Y2Si7O2 [R-3m], temperature: 300 / Boltzmann equation in r2SCAN / r2SCAN BTE lattice thermal conductivity at 300 K, averaged over x, y and z: 15.12 W/mK / lattice thermal conductivity along the least conductive direction at 300 K (r2SCAN): 4.87 W/mK / lattice thermal conductivity anisotropy κ_max/κ_min at 300 K (r2SCAN): 4.2 / mean fractional phonon linewidth ⟨Γ/ω⟩ at T = 300 K from r²SCAN: 0.9 % / r2SCAN BTE coherent share of κ_lat at 300 K: 2.31 %
Li2Ba3Zr(PO4)4 [P3] / r2SCAN / formation enthalpy: -2.98 eV/atom
In3Sn3Mo2S4 [P3m1] / r2SCAN / net spin moment: 0.00 μB per atom
Mg12GaP3N4 [P4/mmm] / r2SCAN / transparency bandwidth above the lowest plasmon energy: 0.00 eV / width of the hyperbolic energy window: 0.37 eV / C* value in CIELAB colour space: 5 / L* colour parameter: 59 / CIELAB a*: -1 / b*: -5
Ir3OsP3Te3Se2 [R3] / r2SCAN+rVV10 / modulus of elasticity in shear: 110 GPa / E: 272 GPa
Pb2Se5 [C2] / HSE06 / theoretical E_g (direct): 1.38 eV / theoretical E_g^SOC: 1.05 eV
FeGa3 [P4_2/mnm] / r2SCAN / B_0: 118 GPa
CoPt3 [Cmmm] / r2SCAN / theoretical density: 18.38 g/cm³ / ΔE vs. competing phases: 25 meV atom⁻¹ / energy of cohesion: 5.55 eV/atom / DOS at the Fermi level: 0.66 per eV per atom
CuMgS2 [R3m] / r2SCAN / theoretical density: 3.16 g/cm³ / ΔE vs. competing phases: 131 meV atom⁻¹ / energy of cohesion: 3.73 eV/atom / DOS at the Fermi level: 0.58 per eV per atom
Ca3Ti2O7 [Cmc21] / DD-r2SCANH / minimum direct energy gap less the fundamental gap with the dielectric-dependent hybrid DD-r²SCANH: 0.05 eV
Ir3In3Ge4 [Im-3m], spin-orbit: if heavy / the bands' velocities (r2SCAN, with PBEsol's spin-orbit correction) / r2SCAN plasma frequency: 2.94 eV
Li6Zn2In4Ga8Se12S5 [P-3m1] / r2SCAN / theoretical Kane energy parameter of the lowest vertical band-to-band transition: 1.65 eV
Bi2O(SeO4)2 (100) surface [P-1] / r2SCAN / surface energy per unit area: 0.36 J m⁻²
AlSbO4 [I4_1md], temperature: 300, mass of: Sb, mass: 92.9 / Boltzmann equation in PET-MAD, on a structure that the potential relaxed and DFT didn't, with Sb's mass set to 92.9 / orientationally averaged κ_ph at T = 300 K from the BTE with a machine-learned force field and an artificial mass for one element: 28.43 W/mK / κ_L along the highest-κ_L direction with one element's mass modified (BTE, MLIP, 300 K): 33.19 W/mK / lattice thermal conductivity along the least conductive direction at 300 K (BTE, machine-learned potential, atomic mass of one element changed): 26.05 W/mK / lattice thermal conductivity anisotropy ratio κ_max/κ_min at 300 K (BTE, machine-learned potential, one element's mass changed): 1.27 / MLIP-BTE mean phonon thermal conductivity κ_ph at 300 K with no isotopic disorder and the atomic mass of one element replaced: 28.62 W/mK / mean frequency-normalised phonon broadening at 300 K from Boltzmann transport using an ML force field with one element's atomic mass artificially changed: 0.73 %
Y2BiTe3 [P-4m2] / r2SCAN, intrinsic part, bands filled at 300 K / σ_SH (r2SCAN): -118 ħ/e S/cm / r²SCAN intrinsic SHC for a spin current polarized along its flow direction: 228 ħ/e S/cm
YMg2Si2 [P4/mmm], (112) surface / r2SCAN / work function Φ: 3.80 eV
La2MoO6 (116) surface [I-42m] / r2SCAN (remark: perhaps lowered by a distortion) / surface energy per unit area: 0.65 J m⁻²
Bi2GeTe4 [R-3m], temperature: 300 / Boltzmann equation in r2SCAN+rVV10 / mean relative phonon linewidth at 300 K (BTE, r2SCAN): 8.52 %
Re3CN [P6_3mc] / r2SCAN / formation enthalpy: 0.11 eV/atom
BiW3Se6 [P-6m2] / r2SCAN / net spin moment: 0.00 μB per atom
RaZrS3 [Pnma] / r2SCAN+rVV10 / formation enthalpy: -2.13 eV/atom
Hg2SbAs2P [P2_1] / HSE06 / theoretical E_g (direct): 0.75 eV
Re2IrAl2 [I4/mmm], (110) surface / r2SCAN / surface energy per unit area: 2.54 J m⁻²
cubic ZnIn2S4 [Fd-3m] / HSE06 / theoretical E_g (direct): 2.49 eV / theoretical density: 4.66 g/cm³ / ΔE vs. competing phases: 11 meV atom⁻¹ [measured: density 4.74 g/cm³ (spinel, prepared at 40 kbar and 670 K, quenched); ZnIn2S4 (hexagonal, P63mc): band gap 2.5 eV (powder, 300 K, UV-Vis diffuse reflectance)]
Hf3TaBe4Ge4 [P-3m1] / r2SCAN / formation enthalpy: -0.45 eV/atom
HfSnN2 [R-3m] / r2SCAN+rVV10 / cell volume per atom: 13.9 Å^3/atom
MgAl2SiP4 [Pmc2_1] / r2SCAN (remark: without LO-TO splitting) / highest optical phonon frequency at Γ: 493 1/cm
Ba3Sn2S3 [I4/mmm] / r2SCAN+rVV10 / cell volume per atom: 31.9 Å^3/atom
Nb2VO3 [P4/mmm] / r2SCAN+U / modulus of elasticity in shear: 135 GPa / E: 341 GPa
K2HfTe2Cl [P6_3/mmc] / r2SCAN+rVV10, for the best-conducting or the mean polarisation / interband onset energy (interband ε₂ = 1, best-conducting or average polarisation): 0.84 eV
Pr2O2S [P-3m1] / r2SCAN+rVV10 (remark: 4f moments left out) / net spin moment: 0.00 μB per atom
Cd4SbP3 [P2_1] / r2SCAN+rVV10 / formation enthalpy: -0.09 eV/atom